First-principles data

Sc2InGaN4 (space group Cmmm) was studied in PET-OMAD-S (machine-learned potential), where its volume equals 11 Å³ per atom.

LiSrRhF6 (space group P312) was studied in DFT-r2SCAN, where its volume equals 14 Å³ per atom.

Within DFT-r2SCAN, scandium sesquioxide (Sc2O3) (space group R-3) is found to have a volume of 12 Å³ per atom. When Sc2O3 (Ia-3) is measured, the volume is 11.92 Å³/atom (diffraction).

Sr2IrNi2 (space group Immm) was studied in BEEF-vdW, where its volume equals 22 Å³ per atom.

Within OFR2, Ga4Cd (space group C2/m) (remark: doubtful: it relaxed to a cell whose proportions differ from the given one's by over 8%) is found to have a volume of 19 Å³ per atom.

SbClBr2 (space group P1) was studied in r2SCAN+D3(BJ), where its volume equals 35 Å³ per atom.

Na4Au2PAs (space group Amm2) was studied in DFT-r2SCAN, where its volume equals 22 Å³ per atom.

Within r2SCAN+D3(BJ)-ATM, BaCaMg (space group I4mm) (-1% biaxial strain in the (110) plane) is found to have a volume of 41 Å³ per atom.